DFT results

When Zr4In2CN in P-3m1, #164 (same cell size and shape as Ti4In2CN) is calculated with DFT-PBEsol, the mean NN distance is 2.338 Å and the average nearest-neighbor distance at the 3-coordinate Zr site is 2.161 Å. When PtPd2NiGe4 in Pm, #6 (-2.25% equibiaxial strain in (001), other strain components zero) is calculated with DFT-PBE, the mean NN distance is 2.446 Å, the distance from nickel to the closest atom in its first coordination shell is 2.417 Å and the distance from nickel to the furthest atom in its first coordination sphere is 2.520 Å. We ran PET-OMAD-S+D3(BJ) (machine-learned potential) on Ga2TeSe in P-6m2, #187 (under uniaxial strain of +1% in the [11-20] direction) and found that its strain energy per atom is 0.559 meV per atom and its uniaxial stress σ (positive in tension) is 0.698 GPa. We ran PET-OMAD-S (machine-learned potential) on trigonal tellurium in P3121, #152 and found that its cell volume per atom is 31.8 Å³/atom. In experiments on it, the volume is 33.99 Å³/atom (diffraction). When 4H-silicon carbide (+1% equibiaxial strain in (0001), other strain components zero) is calculated with DFT (LDA), the theoretical minimum direct energy gap is 3.347 eV. Experimentally, unstrained SiC (cubic, F-43m) has a smallest direct gap of 6.0 eV (300 K). When a freestanding sheet of Ti2S2SeTe (same cell size and shape as Zr2S2SeTe) is calculated with hybrid DFT (HSE06), the electron affinity χ is 4.95 eV. When GeSi2N4 in Pm, #6 ((001) plane strained biaxially by +1.2%) is calculated with PET-OMat-S (machine-learned potential), the strain energy per atom is 3.943 meV per atom and the mean biaxial stress (tension positive) is 4.606 GPa. When sodium metaphosphate in R3m, #160 (same cell size and shape as AgPO3) is calculated with DFT (r2SCAN), the hole eff. mass (directional harmonic avg.) is 2.079 m_0. We ran DFT-PBEsol on CoNi2Pd2 in R3m (on the lattice of CoNi2Cu2) and found that its mean NN distance is 2.413 Å and its average nearest-neighbor distance at the 12-coordinate Pd site is 2.493 Å. When C36 Laves phase NbCo2 is calculated with DFT (r2SCAN) (remark: doubtful: it includes the strain energy of another functional's geometry), the ΔEf is 0.00 eV atom⁻¹. In experiments on NbCo2 (Fd-3m), the formation enthalpy is -13.7 kcal/mol, or -0.198 eV/atom (298 K). When TaNbV2O10 in Amm2, #38 ((001) plane strained biaxially by +1%) is calculated with DFT-PBE, the distance from oxygen to the furthest atom in its first coordination sphere is 1.968 Å and the lattice strain Δd/d0 of the (001) planes is -0.537 %. When Ge5Si3 in P3m1, #156 (+1.6% strain along the [1-100] axis, no transverse cell relaxation) is calculated with DFT-PBEsol, the strain energy per atom is 2.665 meV per atom and the uniaxial stress σ (positive in tension) is 2.451 GPa.